DFT results

Li2ZnTeS (space group P3m1)
functional: r²SCAN
net magnetic moment: 0.00 μB per atom

Mo2N (space group No. 194)
functional: GGA-PBEsol
volume: 11.8 Å³ per atom
lab value: Mo2N (I41/amd): volume 11.76 Å³/atom (diffraction)